Simulation summary

With PBE+D4, we obtain for IK in #194 (at 1 GPa) an average volume per atom of 41 Å3/atom. When IK (Fm-3m) at ambient pressure is measured, the volume is 43.78 Å³/atom (diffraction). Calculations on InSbTe3 in #160 with PBE+D3(BJ) yield an average volume per atom of 31 Å3/atom. With GGA-PBE, we obtain for Fe4PdPt3 in #65 (+1% equibiaxial strain in (010)) an average volume per atom of 14 Å3/atom. Calculations on MgO5SiSn in #38 (under uniaxial strain of +2.4% in the [001] direction) with r²SCAN+SOC yield an average volume per atom of 11 Å3/atom. With SevenNet-l3i5 (machine-learned potential), we obtain for wurtzite GeSi an average volume per atom of 22 Å3/atom. Calculations on La2GaAlO6 in C2/m (+1% biaxial strain in the (001) plane) with DFT-LDA yield an average volume per atom of 11 Å3/atom. Calculations on Ca2CdGe in #69 (under uniaxial strain of -1% in the [001] direction) with revPBE yield an average volume per atom of 27 Å3/atom. With BLYP, we obtain for AgAlTe2 in #156 an average volume per atom of 35 Å3/atom. Experiment gives AgAlTe2 (I-42d) a volume of 29.31 Å³/atom (diffraction). With GGA-PBE, we obtain for fcc Ru an average volume per atom of 14 Å3/atom. As measured, Ru (P63/mmc) has a volume of 13.57 Å³/atom (diffraction). Calculations on MgO4SnZn2 in #111 (under uniaxial strain of +1.6% in the [001] direction) with GGA-PBE yield an average volume per atom of 14 Å3/atom. With PET-OMAD-S+D3(BJ) (machine-learned potential), we obtain for AlO4RbSi in #173 (under uniaxial strain of -3% in the [11-20] direction) an average volume per atom of 14 Å3/atom. With GGA-PBE, we obtain for Li3O12SbTe4 in #1 an average volume per atom of 15 Å3/atom.